| compound | symmetry | case | theory | result | observed |
|---|---|---|---|---|---|
| Ti2GeN | P63/mmc, no. 194 | - | WC | density of states within about 0.2 eV of the Fermi level 0.536 states/eV per atom | - |
| Mg2LaNbO6 | I4/m, no. 87 | - | MACE-MPA-0 (machine-learned potential) | volume 14.2 Å³/atom | - |
| Na3InI2Cl4 | P-1, no. 2 | +3% biaxial strain in the (001) plane | DFT-HSE06 | volume 31.2 Å³/atom | - |
| Hg3Ga3S3Te2Se | P31m | - | rVV10 | formation energy -0.27 eV/atom | - |
| BaPtZn3 | I4mm, no. 107 | - | DFT-r2SCAN | computed band gap 0.00 eV | - |
| Ca3SeC3 | Cmmm, no. 65 | +1% uniaxial strain along [010] | PET-MAD-S 1.6+D3(BJ) (machine-learned potential) | volume 20.8 Å³/atom | - |
| CaSc2Au3 | P4/mmm, no. 123 | on the lattice of CaY2Au3 | WC | computed band gap 0.00 eV | - |
| Ag7Sn | Fm-3m, no. 225 | - | DFT-r2SCAN | lattice constant a 8.318 Å; density 10.09 g/cm³; mean distance to the nearest neighbour 2.941 Å; shortest distance from Ag to its first shell of neighbours 2.941 Å; longest distance from Ag to its first shell of neighbours 2.941 Å | - |
| RbNaCdS2 | I-4m2, no. 119 | - | DFT-r2SCAN | hole mass (harmonic mean over directions) 0.910 m_e | - |
| SrAlB2O6 | R-3 | - | DFT-PBEsol | density of states within about 0.2 eV of the Fermi level 0.971 states/eV per atom; shear modulus (Hill average) 38.99 GPa; Young's modulus (Hill average) 104.1 GPa; elastic constant C11 235.2 GPa; elastic constant C12 80.34 GPa; elastic constant C13 79.31 GPa | - |
| C40 chromium disilicide | - | -1.5% biaxial strain in the (0001) plane | PET-OMat-S (machine-learned potential) | mean lattice thermal conductivity at 300 K 23.05 W/(m K); lattice thermal conductivity across the c axis at 300 K 23.11 W/(m K); lattice thermal conductivity along the c axis at 300 K 22.93 W/(m K); mean lattice thermal conductivity at 300 K with a single isotope of each element 24.10 W/(m K) | unstrained CrSi2 (P6222): thermal conductivity = 10.2 W/(m K) (300 K, bulk sample), thermal conductivity = 10.5 W/(m K) (single crystal, in the basal plane, 300 K, less the electrons' part), thermal conductivity = 14.5 W/(m K) (single crystal, along c, 300 K, less the electrons' part) |
| VNi2Ag | P4/mmm | - | RPA@r2SCAN | formation energy 0.02 eV/atom | - |